According to r2SCAN, MnPt8Sn8Zr7 (F-43m) has a largest atom-resolved magnetic moment of 4.18 μ_B, a saturation magnetic polarisation Js of 0.07 T, a magnitude of the spin polarisation P at the Fermi energy of 80 % and an energetic preference for ferromagnetism over the lowest-lying alternative ordering of 30 meV per magnetic atom.
In experiments on Fe4Ge2Y (Pnnm), the ordered moment is 0.63 μB (polycrystal, for Fe, 1.5 K, neutron powder diffraction). According to r2SCAN, Fe4Ge2Y (P42/mnm) has a largest atom-resolved magnetic moment of 2.70 μ_B, a saturation magnetic polarisation Js of 1.09 T, a magnitude of the spin polarisation P at the Fermi energy of 31 % and an energetic preference for ferromagnetism over the lowest-lying alternative ordering of 40 meV per magnetic atom.
According to r2SCAN, Ag7V8O24 (P1) (remark: the magnetic order is undecided) has a largest atom-resolved magnetic moment of 0.31 μ_B, a saturation magnetic polarisation Js of 0.02 T, a magnitude of the spin polarisation P at the Fermi energy of 65 % and an energetic preference for ferromagnetism over the lowest-lying alternative ordering of 0.3 meV per magnetic atom.
At the r2SCAN level, BCuGdGe24P5Si32 (P1) (remark: the magnetic order is undecided) shows a largest atom-resolved magnetic moment of 6.95 μ_B, a saturation magnetic polarisation Js of 0.06 T and an energetic preference for ferromagnetism over the lowest-lying alternative ordering of 0.0 meV per magnetic atom.
According to r2SCAN+U, Cs4Fe5Ge7O24 (P-1) has a largest atom-resolved magnetic moment of 3.80 μ_B, a saturation magnetic polarisation Js of 0.00 T and an energetic preference for ferromagnetism over the lowest-lying alternative ordering of -38 meV per magnetic atom.
At the r2SCAN level, Fe2CoAl8 (C2/m) shows a largest atom-resolved magnetic moment of 1.30 μ_B, a saturation magnetic polarisation Js of 0.00 T and a magnitude of the spin polarisation P at the Fermi energy of 0.00 %.
According to r2SCAN, Co3O10Sr4 (P21/c) (remark: the magnetic order is undecided) has a largest atom-resolved magnetic moment of 0.79 μ_B, a saturation magnetic polarisation Js of 0.17 T and an energetic preference for ferromagnetism over the lowest-lying alternative ordering of -1 meV per magnetic atom.
According to HSE06, O48Sn15Ti8W (Cmm2) (remark: the magnetic order is undecided) has a largest atom-resolved magnetic moment of 0.65 μ_B and a saturation magnetic polarisation Js of 0.00 T.